{"formula": "AlB3N2P2", "sg": "No. 160", "xc": "GGA-PBEsol", "unit-cell parameter a [Å]": 3.044, "unit-cell parameter c [Å]": 29.73, "density ρ [g/cm3]": 3.120, "mean distance to the closest neighbouring atom [Å]": 1.794, "shortest Al nearest-neighbour distance [Å]": 1.865, "longest Al bond length in the first coordination shell [Å]": 1.904}
{"formula": "ordered CdS0.5Se0.5", "sg": "No. 166", "xc": "GGA-PBEsol", "unit-cell parameter a [Å]": 3.901, "unit-cell parameter c [Å]": 19.16, "density ρ [g/cm3]": 6.626, "mean distance to the closest neighbouring atom [Å]": 2.743}
{"formula": "Y3Ni13B2", "sg": "P6/mmm", "case": "at 3 GPa", "xc": "GGA-PBEsol", "unit-cell parameter a [Å]": 4.845, "unit-cell parameter c [Å]": 10.73, "density ρ [g/cm3]": 8.000, "mean distance to the closest neighbouring atom [Å]": 2.291, "shortest Y nearest-neighbour distance [Å]": 2.797, "longest Y bond length in the first coordination shell [Å]": 3.187, "measured": "Y3Ni13B2 (P6/mmm) at ambient pressure: a = 4.952 Å (298 K)"}
{"formula": "ZrSiSe4", "sg": "No. 115", "case": "1 GPa", "xc": "GGA-PBEsol", "unit-cell parameter a [Å]": 4.398, "unit-cell parameter c [Å]": 6.813, "density ρ [g/cm3]": 5.484, "mean distance to the closest neighbouring atom [Å]": 2.534, "shortest Se nearest-neighbour distance [Å]": 2.505, "longest Se bond length in the first coordination shell [Å]": 2.563}
{"formula": "PtNiGe2", "sg": "No. 31", "case": "-1% equibiaxial strain in (001)", "xc": "r²SCAN", "unit-cell parameter a [Å]": 3.582, "cell length b [Å]": 5.457, "unit-cell parameter c [Å]": 6.087, "density ρ [g/cm3]": 11.14, "mean distance to the closest neighbouring atom [Å]": 2.420, "shortest Ge nearest-neighbour distance [Å]": 2.406}
{"formula": "AuAlHf2O6", "sg": "No. 25", "case": "5 GPa", "xc": "GGA-PBEsol", "unit-cell parameter a [Å]": 3.514, "cell length b [Å]": 8.894, "density ρ [g/cm3]": 8.972, "mean distance to the closest neighbouring atom [Å]": 1.961}
{"formula": "Ge5Si2C", "sg": "No. 156", "case": "-3% uniaxial strain parallel to [11-20]", "xc": "GGA-PBEsol", "unit-cell parameter a [Å]": 3.783, "unit-cell parameter c [Å]": 12.58, "density ρ [g/cm3]": 4.691, "mean distance to the closest neighbouring atom [Å]": 2.243, "shortest C nearest-neighbour distance [Å]": 2.010, "longest C bond length in the first coordination shell [Å]": 2.291}
{"formula": "zinc-blende GaAs", "sg": "No. 216", "xc": "GGA-PBEsol", "unit-cell parameter a [Å]": 5.663, "density ρ [g/cm3]": 5.290, "mean distance to the closest neighbouring atom [Å]": 2.452, "measured": "a = 5.654 Å (zinc blende, 300 K), density 5.3 g/cm³ (298 K)"}
{"formula": "ordered GeSe0.5Te0.5", "sg": "No. 8", "case": "-2% equibiaxial strain in (010)", "xc": "r²SCAN", "unit-cell parameter a [Å]": 7.503, "cell length b [Å]": 4.101, "unit-cell parameter c [Å]": 6.850, "density ρ [g/cm3]": 5.834, "mean distance to the closest neighbouring atom [Å]": 2.650, "shortest Se nearest-neighbour distance [Å]": 2.584}
{"formula": "PbGe2SnTe5", "sg": "No. 156", "xc": "rev-vdW-DF2", "unit-cell parameter a [Å]": 4.274, "unit-cell parameter c [Å]": 17.22, "density ρ [g/cm3]": 6.760, "mean distance to the closest neighbouring atom [Å]": 2.968}
{"formula": "δ-Al3Ni2", "case": "-0.8% uniaxial strain parallel to [0001]", "xc": "GGA-PBE", "unit-cell parameter a [Å]": 4.048, "unit-cell parameter c [Å]": 4.867, "density ρ [g/cm3]": 4.769, "mean distance to the closest neighbouring atom [Å]": 2.431, "shortest Ni nearest-neighbour distance [Å]": 2.429, "longest Ni bond length in the first coordination shell [Å]": 2.737, "measured": "unstrained Al3Ni2 (δ, hP5, P-3m1): a = 4.04 Å; unstrained Al3Ni2 (P-3m1): density 4.787 g/cm³ (X-ray)"}
{"formula": "CaFeB3O7", "sg": "No. 67", "xc": "PBE+U", "unit-cell parameter a [Å]": 8.043, "cell length b [Å]": 11.92, "unit-cell parameter c [Å]": 4.579}
{"formula": "MgTl2FeF6", "sg": "No. 65", "xc": "PBE+U", "unit-cell parameter a [Å]": 5.874, "cell length b [Å]": 5.956, "unit-cell parameter c [Å]": 8.459}
{"formula": "NiAuSn8", "sg": "No. 21", "xc": "GGA-PBEsol", "unit-cell parameter a [Å]": 6.400, "cell length b [Å]": 11.43, "unit-cell parameter c [Å]": 6.428, "density ρ [g/cm3]": 8.515, "mean distance to the closest neighbouring atom [Å]": 2.713, "shortest Ni nearest-neighbour distance [Å]": 2.697}
{"formula": "CaHg2Sb2", "sg": "I4/mmm", "case": "at 4 GPa", "xc": "GGA-PBEsol", "remark": "doubtful", "unit-cell parameter a [Å]": 4.161, "unit-cell parameter c [Å]": 14.67, "density ρ [g/cm3]": 8.955, "mean distance to the closest neighbouring atom [Å]": 2.988, "shortest Ca nearest-neighbour distance [Å]": 3.278, "longest Ca bond length in the first coordination shell [Å]": 3.278}
{"formula": "CsCl-type CoSi", "sg": "No. 221", "xc": "GGA-PBE", "unit-cell parameter a [Å]": 2.786, "density ρ [g/cm3]": 6.684, "mean distance to the closest neighbouring atom [Å]": 2.413, "measured": "CoSi (P213): density 6.582 g/cm³ (X-ray)"}
{"formula": "PdNi6Cu2Sn3", "sg": "P-3m1", "case": "at 1.5 GPa", "xc": "GGA-PBEsol", "unit-cell parameter a [Å]": 4.180, "unit-cell parameter c [Å]": 10.29, "density ρ [g/cm3]": 10.05, "mean distance to the closest neighbouring atom [Å]": 2.516, "shortest Ni nearest-neighbour distance [Å]": 2.492, "longest Ni bond length in the first coordination shell [Å]": 3.124}
{"formula": "ordered W0.5Mo0.5Te2", "sg": "No. 59", "case": "-1.5% uniaxial strain parallel to [001]", "xc": "rVV10", "unit-cell parameter a [Å]": 3.611, "cell length b [Å]": 14.28, "unit-cell parameter c [Å]": 6.141, "density ρ [g/cm3]": 8.289, "mean distance to the closest neighbouring atom [Å]": 2.755, "shortest Mo nearest-neighbour distance [Å]": 2.756}
{"formula": "L12 PtAu3", "sg": "No. 221", "case": "-1% uniaxial strain parallel to [111]", "xc": "r²SCAN", "unit-cell parameter a [Å]": 4.075, "density ρ [g/cm3]": 19.28, "mean distance to the closest neighbouring atom [Å]": 2.868, "shortest Pt nearest-neighbour distance [Å]": 2.868, "longest Pt bond length in the first coordination shell [Å]": 2.895, "mean transverse strain ε_trans [%]": 0.426}
{"formula": "Sn4Ge7Si", "sg": "No. 156", "case": "+0.8% equibiaxial strain in (0001)", "xc": "DFT-LDA", "unit-cell parameter a [Å]": 4.166, "unit-cell parameter c [Å]": 20.61, "density ρ [g/cm3]": 5.420, "mean distance to the closest neighbouring atom [Å]": 2.526, "shortest Sn nearest-neighbour distance [Å]": 2.580, "longest Sn bond length in the first coordination shell [Å]": 2.713}
{"formula": "ZnS", "sg": "No. 186", "xc": "r²SCAN", "unit-cell parameter a [Å]": 3.811, "unit-cell parameter c [Å]": 49.79, "density ρ [g/cm3]": 4.135, "mean distance to the closest neighbouring atom [Å]": 2.333, "shortest interatomic distance involving Zn [Å]": 2.333, "measured": "a = 3.82, c = 50.08 Å (16-layer polytype, diffraction); ZnS (phase not stated): density 4.088 g/cm³ (single crystal, 300 K)"}
{"formula": "Ga2S2Se", "sg": "No. 164", "xc": "PBE+D3(BJ)", "unit-cell parameter a [Å]": 3.689, "unit-cell parameter c [Å]": 9.615, "density ρ [g/cm3]": 4.139, "longest Ga bond length in the first coordination shell [Å]": 2.363}
{"formula": "cotunnite-type CaF2", "xc": "GGA-PBE", "unit-cell parameter a [Å]": 6.012, "cell length b [Å]": 3.645, "unit-cell parameter c [Å]": 7.081, "density ρ [g/cm3]": 3.342, "mean distance to the closest neighbouring atom [Å]": 2.337, "measured": "a = 6.018, b = 3.614, c = 7.023 Å (single crystal, single-crystal X-ray diffraction, on the paper's own axes); CaF2 (fluorite, Fm-3m): density 3.2 g/cm³"}
{"formula": "WC-type ZrTe", "xc": "GGA-PBE", "unit-cell parameter a [Å]": 3.785, "unit-cell parameter c [Å]": 3.880, "density ρ [g/cm3]": 7.547, "mean distance to the closest neighbouring atom [Å]": 2.922, "shortest Zr nearest-neighbour distance [Å]": 2.922, "longest Zr bond length in the first coordination shell [Å]": 2.922, "measured": "a = 3.76, c = 3.86 Å (diffraction)"}
{"formula": "FeSbO4", "sg": "No. 65", "case": "+2.4% uniaxial strain parallel to [010]", "xc": "r²SCAN", "unit-cell parameter a [Å]": 6.460, "cell length b [Å]": 6.856, "unit-cell parameter c [Å]": 3.061, "density ρ [g/cm3]": 5.919, "mean distance to the closest neighbouring atom [Å]": 1.985, "shortest Sb nearest-neighbour distance [Å]": 1.967, "measured": "unstrained FeSbO4 (rutile, P42/mnm): density 6 g/cm³ (powder)"}
{"formula": "spinel CuCo2S4", "xc": "GGA-PBE", "unit-cell parameter a [Å]": 9.479, "density ρ [g/cm3]": 4.830, "mean distance to the closest neighbouring atom [Å]": 2.255, "shortest S nearest-neighbour distance [Å]": 2.253, "longest S bond length in the first coordination shell [Å]": 2.266, "measured": "a = 9.472 Å (carrollite), density 4.85 g/cm³ (carrollite)"}
{"formula": "SiO2", "sg": "No. 15", "case": "-0.8% uniaxial strain parallel to [001]", "xc": "GGA-PBEsol", "unit-cell parameter a [Å]": 8.918, "cell length b [Å]": 4.931, "unit-cell parameter c [Å]": 8.812, "density ρ [g/cm3]": 2.225, "mean distance to the closest neighbouring atom [Å]": 1.615, "shortest Si nearest-neighbour distance [Å]": 1.609, "measured": "unstrained SiO2 (amorphous, fused quartz glass): density 2.2 g/cm³ (293 K)"}
{"formula": "rutile RuO2", "xc": "GGA-PBEsol", "unit-cell parameter a [Å]": 4.466, "unit-cell parameter c [Å]": 3.092, "density ρ [g/cm3]": 7.167, "mean distance to the closest neighbouring atom [Å]": 1.933, "measured": "a = 4.51, c = 3.11 Å (tetragonal), density 6.97 g/cm³ (rutile)"}
{"formula": "Mo4SSe6Te", "sg": "No. 6", "xc": "PBE+D3(BJ)", "unit-cell parameter a [Å]": 5.689, "cell length b [Å]": 3.289, "unit-cell parameter c [Å]": 12.82, "density ρ [g/cm3]": 7.043, "mean distance to the closest neighbouring atom [Å]": 2.511, "conventional unit-cell parameter β [°]": 90.02}
{"formula": "Mo3ReS5Se3", "sg": "No. 156", "case": "+2.4% uniaxial strain parallel to [11-20]", "xc": "r²SCAN+D3(BJ)", "unit-cell parameter a [Å]": 3.222, "unit-cell parameter c [Å]": 24.91, "density ρ [g/cm3]": 6.372, "mean distance to the closest neighbouring atom [Å]": 2.433, "shortest Re nearest-neighbour distance [Å]": 2.365, "longest Re bond length in the first coordination shell [Å]": 2.531}
{"formula": "HfSiC2", "sg": "No. 186", "xc": "GGA-PBEsol", "unit-cell parameter a [Å]": 3.346, "unit-cell parameter c [Å]": 10.71, "density ρ [g/cm3]": 7.375, "mean distance to the closest neighbouring atom [Å]": 1.945}
{"formula": "Cs2Se", "sg": "No. 43", "xc": "r²SCAN", "unit-cell parameter a [Å]": 10.78, "cell length b [Å]": 19.54, "unit-cell parameter c [Å]": 5.511, "density ρ [g/cm3]": 3.947, "mean distance to the closest neighbouring atom [Å]": 3.530, "shortest interatomic distance involving Cs [Å]": 3.530, "measured": "Cs2Se (phase not stated): density 4.39 g/cm³ (pycnometric)"}